Simulation summary

Ge substituting for As (site 3 of 4) in InGa2Al3As6 (space group R3) (1 in 24) was studied in hybrid DFT (HSE06), where its calculated maximum gap around the Fermi energy equals 1.432 eV and its calculated HOMO-LUMO energy gap ΔEHL equals 0.000 eV.

Measurements on YScO3 (amorphous) find a band gap of 6.0 eV (film). Ba_Y in orthorhombic yttrium scandate (space group Imma, no. 74) (Ba doping level: 12.5%) was studied in LAK, where its calculated maximum gap around the Fermi energy equals 4.287 eV and its calculated HOMO-LUMO energy gap ΔEHL equals 0.167 eV.

Neutral Ga_In (site 4 of 4) in triclinic In4GaBAs6 (space group P1, no. 1) (36 atoms per supercell) was studied in hybrid DFT (HSE06), where its calculated maximum gap around the Fermi energy equals 0.347 eV and its calculated HOMO-LUMO energy gap ΔEHL equals 0.347 eV.

Within hybrid DFT (HSE06), neutral P_As (site 3 of 3) in trigonal Al6P2As3Sb (space group P3m1, no. 156) (48 atoms per supercell) is found to have a calculated maximum gap around the Fermi energy of 1.104 eV and a calculated HOMO-LUMO energy gap ΔEHL of 1.104 eV.

Measurements on CuBS2 (I-42d) find an optical gap of 3.61 eV (at an unstated temperature, by diffuse reflectance, on a powder). Within r²SCAN+D3(BJ), Zr substituting for Cu in CuBS2 (space group I-42d) (1 in 10) (remark: doubtful: the moment doesn't fit the electron count, so bands are partly filled on this k-mesh) is found to have a calculated maximum gap around the Fermi energy of 1.076 eV and a calculated HOMO-LUMO energy gap ΔEHL of 0.000 eV.

Measurements on SnSSe (alloy, P-3m1) find a band gap of 1.59 eV (nanostructure, diffuse reflectance). Within PBE0, neutral Va_Sn in monoclinic SnSSe (space group C2, no. 5) (36 atoms per supercell) is found to have a calculated maximum gap around the Fermi energy of 2.870 eV and a calculated HOMO-LUMO energy gap ΔEHL of 2.870 eV.

Within DFT (r2SCAN), Hg_Zn in trigonal Mg5ZnO6 (space group P-3m1, no. 164) (1 of 4 replaced) is found to have a calculated maximum gap around the Fermi energy of 2.935 eV and a calculated HOMO-LUMO energy gap ΔEHL of 2.935 eV.

As measured, undoped BaSi2 (orthorhombic, BaSi2 type, Pnma) has a band gap of 1.3 eV (300 K, indirect; one of two listed values). Rh_Si (site 2 of 3) in orthorhombic barium disilicide (space group Pnma, no. 62) (1 of 16 replaced) was studied in SCAN+rVV10, where its calculated maximum gap around the Fermi energy equals 0.300 eV and its calculated HOMO-LUMO energy gap ΔEHL equals 0.000 eV.

Within hybrid DFT (HSE06), Ge_Al (site 1 of 5) in trigonal InAl5AsSb5 (space group P3m1, no. 156) (1 of 20 replaced) is found to have a calculated maximum gap around the Fermi energy of 0.354 eV and a calculated HOMO-LUMO energy gap ΔEHL of 0.000 eV.

Measurements on Mo2S3Se (alloy, P63/mmc) find an optical gap of 1.79 eV (1 layer, photoluminescence). Neutral Se_Mo (site 2 of 3) in hexagonal Mo2S3Se (space group P-6m2, no. 187) (36 atoms per supercell) was studied in hybrid DFT (HSE06), where its calculated maximum gap around the Fermi energy equals 0.220 eV and its calculated HOMO-LUMO energy gap ΔEHL equals 0.000 eV.

Within hybrid DFT (HSE06), trigonal Sc2In3GaN6 (space group P3m1, no. 156) is found to have a calculated maximum gap around the Fermi energy of 2.455 eV and a calculated HOMO-LUMO energy gap ΔEHL of 2.455 eV.

Within DFT (LDA), half-Heusler VCoGe is found to have a calculated maximum gap around the Fermi energy of 0.654 eV and a calculated HOMO-LUMO energy gap ΔEHL of 0.654 eV.

Measurements on undoped Mg2SiO4 (forsterite, Pnma) find a band gap of 8.8 eV. Pb_Si in trigonal magnesium orthosilicate (space group P-3m1, no. 164) (1 of 4 replaced) was studied in hybrid DFT (HSE06), where its calculated maximum gap around the Fermi energy equals 3.889 eV and its calculated HOMO-LUMO energy gap ΔEHL equals 3.889 eV.

Within HISS+SOC, C substituting for Si in Ge5Si (space group R32) (1 in 8) is found to have a calculated maximum gap around the Fermi energy of 0.718 eV and a calculated HOMO-LUMO energy gap ΔEHL of 0.718 eV.

Within DFT (r2SCAN), Cl_O (6-fold site) in tetragonal BaLa2PdO5 (space group P4/mbm, no. 127) (1 of 20 replaced) (remark: doubtful) is found to have a calculated maximum gap around the Fermi energy of 1.426 eV.

A neutral Cs vacancy in CsGaSe2 (space group C2) (32-atom cell) was studied in hybrid DFT (HSE06), where its calculated maximum gap around the Fermi energy equals 3.232 eV, its calculated HOMO-LUMO energy gap ΔEHL equals 0.000 eV, its net spin magnetic moment per cell equals 1 Bohr magnetons and its maximum spin magnetic moment on a single atom equals 0.117 Bohr magnetons.

monoclinic In5Al3P3As5 (space group Pm, no. 6) was studied in PBEsol0, where its calculated maximum gap around the Fermi energy equals 2.071 eV and its calculated HOMO-LUMO energy gap ΔEHL equals 2.071 eV.

Experiment gives undoped Si (open-framework Si24, Cmcm) a band gap of 1.3 eV (quasidirect). Pb_Si (site 3 of 3) in open-framework silicon (Si24) (space group Cmcm, no. 63) (1 of 60 replaced) was studied in optB86b-vdW, where its calculated maximum gap around the Fermi energy equals 0.483 eV and its calculated HOMO-LUMO energy gap ΔEHL equals 0.483 eV.

Within Hartree-Fock, triclinic Hg5Zn3Te8 (space group P1, no. 1) is found to have a calculated maximum gap around the Fermi energy of 6.139 eV and a calculated HOMO-LUMO energy gap ΔEHL of 6.139 eV.

Within r²SCAN+D3(BJ)-ATM, Ge substituting for Si in HfSn2SiO8 (space group I-4m2) (1 in 4) is found to have a calculated maximum gap around the Fermi energy of 3.073 eV and a calculated HOMO-LUMO energy gap ΔEHL of 3.073 eV.

When PtO2 (P-3m1) is measured, the band gap is 1.8 eV (nanostructure, quoted from Jin et al.). β-platinum dioxide was studied in HLE17, where its calculated maximum gap around the Fermi energy equals 0.658 eV and its calculated HOMO-LUMO energy gap ΔEHL equals 0.658 eV.

Within hybrid DFT (HSE06), orthorhombic Rb2PdSSe (space group Imm2, no. 44) is found to have a calculated maximum gap around the Fermi energy of 2.067 eV and a calculated HOMO-LUMO energy gap ΔEHL of 2.067 eV.

Within hybrid DFT (HSE06), S_Br (next to 2 Ca and 1 Mn) in a sheet of Ca2MnBr6 (1 of 18 replaced) is found to have a calculated maximum gap around the Fermi energy of 2.692 eV, a calculated HOMO-LUMO energy gap ΔEHL of 1.712 eV, a net spin magnetic moment per cell of 14 Bohr magnetons and a maximum spin magnetic moment on a single atom of 4.582 Bohr magnetons.

Within optB88-vdW, FeWO4Cl (space group P4/nmm) (remark: not the ground state) is found to have a calculated maximum gap around the Fermi energy of 0.445 eV and a calculated HOMO-LUMO energy gap ΔEHL of 0.445 eV.